Calculated properties

PBE gives ZrTiSi$_2$ [Pmc2$_1$] (remark: doubtful: it includes the strain energy of another functional's geometry) a ΔE$_f$ of -0.81 eV atom⁻¹.
LDA gives Ti$_2$SiGe [C2/m] a mean atomic volume of 14.5 Å³/atom.
HSEsol predicts that a 2D form of WMoS$_4$ (remark: doubtful: the step to a band edge, which was taken from another method's bands, may not hold here) has an E$_{vac}$ − E$_{CBM}$ of 5.85 eV.
PET-OMAD-S (machine-learned potential) gives the (110) surface plane of orthorhombic tridymite (SiO$_2$) [C222$_1$] (4.4 Å film) a surface energy γ of 0.55 J m⁻². In experiments on SiO2 (amorphous), the mean surface energy is 0.259 J/m² (296 K, surface in air, HF solution calorimetry).
PBEsol predicts that a FeTaO$_4$(001) slab [P2$_1$/c] (5.1 Å film) (remark: not the ground state) has a magnetic moment of 0.83 μB/atom.
PBE+D3(BJ) predicts that a BiSb$_3$SeTe$_5$(010) slab [Cm] (6.4 Å film) (remark: doubtful: it includes the strain energy of another functional's geometry) has a surface energy γ of 0.64 J m⁻².
PBE gives a WGe$_2$(100) slab [I4/mmm] (10.0 Å film) an average nearest-neighbor distance ⟨d$_{NN}$⟩ of 2.665 Å, a film thickness t from the outermost nuclear positions of 8.494 Å and a min. internuclear distance of 2.587 Å.
PBE predicts that SiGeO$_4$ [P$\bar{4}$2$_1$m] has a cell parameter a of 4.354 Å, a lattice constant c of 5.611 Å, a volumetric mass density of 5.141 g/cm³, an average nearest-neighbor distance ⟨d$_{NN}$⟩ of 1.804 Å and a min. internuclear distance of 1.787 Å.
r²SCAN0 predicts that quartz-type GeO$_2$ has a calculated band-gap energy of 6.50 eV. In experiments on GeO2 (P3221), the band gap is 6.6 eV (hexagonal, quartz type).
r2SCAN gives a germanium-on-nitrogen substitution in a sheet of BN (1 in 16) a cell parameter a of 2.509 Å, a thickness t measured between outermost atomic centres of 1.901 Å, a mean distance between the dopant and its 3 nearest neighbours of 1.998 Å and a per-atom area change ΔA/A$_0$ of 0.609 %.
MACE-MPA-0 (machine-learned potential) predicts that a neutral lead vacancy in a sheet of PbSiCTe (36-atom cell, from the pure elements) has a formation energy E$_f$ of 2.14 eV.
PBEsol gives NaH4AsO5 [P21/m] a mean atomic volume of 10.3 Å³/atom. In experiments on it, the volume is 10.66 Å³/atom (diffraction).
PBEsol gives a CdInAlO$_4$(11$\bar{2}$0) slab [R3m] (6.6 Å film) an ionisation energy of 6.14 eV.
PET-MAD-S 1.6 (machine-learned potential) gives WMoSO3 [Amm2] (remark: doubtful: the cell and its end members may not have kept one structure) a ΔE$_{mix}$ vs. Cmmm WMoO$_4$ and Cmmm WMoS$_4$ of 168.4 meV/atom.
MEAM (force field) gives a B2 PdAl(110) slab [Pm$\bar{3}$m] (8.6 Å film) a surface energy γ of 1.46 J m⁻².
r2SCAN predicts that HfSiO4 [P-421m] has a mean atomic volume of 10.0 Å³/atom. Experimentally, HfSiO4 (I41/amd) has a volume of 10.73 Å³/atom (diffraction).
r2SCAN predicts that a neutral hafnium vacancy (site 2 of 3) in Hf$_3$ZrMoWN$_6$ [R3] (48-atom cell) has a density of electronic states g(E) within roughly 0.4 eV on either side of the Fermi level of 0.384 states/eV per atom.
PBEsol gives a Ge$_2$Si$_3$(001) slab [C2/m] (10.6 Å film, hydrogen-capped) a nucleus-to-nucleus film thickness excluding hydrogen atoms of 9.815 Å and a minimum interatomic distance excluding H atoms of 2.347 Å.
HSE06@PBE predicts that a HfO$_2$(100) slab [Pca2$_1$] (7.9 Å film) has an ionisation energy of 8.32 eV.
optB86b-vdW predicts that a 2D form of PbSn$_3$O$_4$ [Amm2] (2 layers) has an electron band mass of 0.42 m0.
LDA predicts that a sheet of HfSSe [P3m1] (2 layers) (remark: doubtful) has an E$_{vac}$ − E$_{CBM}$ of 5.51 eV.
PBE predicts that a silicon-on-cobalt substitution in NiCo$_2$S$_4$ [I4$_1$/amd] (1 in 8) has an energy of substitution of -0.20 eV.
PBE+D3(BJ) predicts that a neutral tungsten vacancy (site 2 of 4) in W$_4$Se$_7$Te [P3m1] (36-atom cell, from the pure elements) has a formation energy E$_f$ of 4.87 eV.
PBEsol gives a (10$\bar{1}$0) thin film of AuS (about 10 Å thick) an electron work function of 5.65 eV.
rev-vdW-DF2 gives a germanium-on-bismuth substitution (next to 2 Se and 4 Te) in Bi$_2$Sb$_4$Se$_2$Te$_7$ [P1] (1 in 4) (remark: doubtful: it includes the strain energy of another functional's geometry) an energy of substitution of 0.58 eV.
PBEsol predicts that a (10$\bar{1}$0) thin film of AlAs (about 14 Å thick) has a cell parameter a of 4.011 Å, a unit-cell edge length b of 6.591 Å, an average nearest-neighbor distance ⟨d$_{NN}$⟩ of 2.432 Å and a thickness t measured between outermost atomic centres of 12.07 Å.
r2SCAN gives O substituting for N (site 4 of 4) in YSc2N3 [P2/m] (1 in 12) an energy of substitution of -3.01 eV.
PBEsol gives Na$_2$Li$_2$TaNb$_3$O$_{12}$ [R3] an electron band mass of 1.19 m0.
PBEsol gives CaCdZn2O4 [Amm2] a mean nearest-neighbour (NN) distance of calcium for a coordination number of 4 of 2.213 Å.
PBE predicts that a PdNiAu$_2$(110) slab [P4/mmm] (4.1 Å film) has an electron work function of 5.31 eV.
PBEsol gives a chlorine-on-selenium substitution (site 3 of 3) in Zn$_6$S$_2$Se$_3$Te [Pm] (1 in 6) an energy of substitution of 1.12 eV.
r2SCAN predicts that Cl substituting for O (next to 5 Mg and 1 Zn) in Mg5ZnO6 [C2/m] (1 in 12) (remark: doubtful: it includes the strain energy of another functional's geometry) has an energy of substitution of 6.99 eV.